Calculated properties

formula & symmetry & case & method & remark & result & experiment \\
\hline
rhombohedral MgZnO2 & R-3m, no. 166 & -1.5% strain applied along the [0001] axis & DFT-PBEsol & - & lowest optical phonon at the zone centre (negative if imaginary) 170.9 cm⁻¹; mean electronic relative permittivity 4.017 & - \\
monoclinic Nb3W3Co6Ag & Cm, no. 8 & - & DFT-r2SCAN & - & shortest distance from Co to its first shell of neighbours 2.353 Å; longest distance from Co to its first shell of neighbours 3.089 Å & - \\
trigonal In2BP3 & P3m1, no. 156 & - & DFT (LDA) & - & density of states within about 0.2 eV of the Fermi level 0.030 states/eV per atom & - \\
monoclinic PdPt3Ge2Si2 & Pm, no. 6 & - & RPBE & - & density of states within about 0.2 eV of the Fermi level 0.279 states/eV per atom & - \\
tetragonal MgZn4O5 & I-4m2, no. 119 & -2.25% strain applied along the [001] axis & DFT-r2SCAN & - & calculated band gap 1.57 eV & Mg0.2Zn0.8O (wurtzite, P63mc): band gap 3.58 eV (film, 300 K, UV-Vis transmittance and reflectance) \\
YSeH & P-6m2 & +0.5% biaxial strain in the (0001) plane & DFT-PBE & - & hole mass (harmonic mean over directions) 0.214 m_e; energy relative to the unstrained cell 0.487 meV/atom; mean in-plane stress, positive in tension 0.993 GPa & - \\
Nb2O5 & Pmm2 & - & SCAN & - & calculated smallest direct gap 2.439 eV & Nb2O5 (orthorhombic, Pbam): band gap 3.5 eV \\
BaSrPt2O6 & P-6m2 & - & DFT-r2SCAN & - & volume 14.8 Å³ per atom & - \\
WPt3Si4 & Pm & - & PET-OMAD-S (machine-learned potential) & - & shear modulus (Hill average) 68.95 GPa; Young's modulus (Hill average) 184.7 GPa; Poisson's ratio (Hill average) 0.339; longitudinal speed of sound in a polycrystal 4.792 km/s; transverse speed of sound in a polycrystal 2.364 km/s; elastic Debye temperature 321.6 K & - \\
wurtzite BP & P63mc & - & DFT (LDA) & - & longitudinal speed of sound in a polycrystal 11.47 km/s; transverse speed of sound in a polycrystal 7.435 km/s; elastic Debye temperature 1081 K & BP (F-43m): Debye temperature 985 K \\
MgCdW2O8 & P2 & - & optB88-vdW & - & mean electron mass 2.31 electron masses & - \\
cubic lanthanum cobalt oxide & - & - & DFT (LDA) & doubtful: the result may owe much to the strain of another method's geometry & density of states within about 0.2 eV of the Fermi level 0.880 states/eV per atom; spin polarisation near the Fermi level -80.65 %; largest spin moment on one atom 1.306 μB & - \\
orthorhombic Al4As3Sb & Pmm2, no. 25 & -1.6% biaxial strain parallel to (100) & DFT-PBEsol & - & volume 23.9 Å³ per atom & - \\
2H-PbI2 & P-3m1 & -1.5% biaxial strain in the (0001) plane & DFT (LDA) & - & calculated band gap 1.91 eV & unstrained PbI2 (hexagonal, P-3m1): band gap 2.3 eV (300 K, direct) \\
rhombohedral Al2CS & R3m, no. 160 & -1% strain applied along the [11-20] axis & PET-OMAD-S (machine-learned potential) & - & lowest optical phonon at the zone centre (negative if imaginary) 136.9 cm⁻¹ & - \\
cubic TaGe & F-43m, no. 216 & - & DFT-r2SCAN & - & density of states within about 0.2 eV of the Fermi level 0.685 states/eV per atom; mean Fermi velocity 4.365 10⁵ m/s & - \\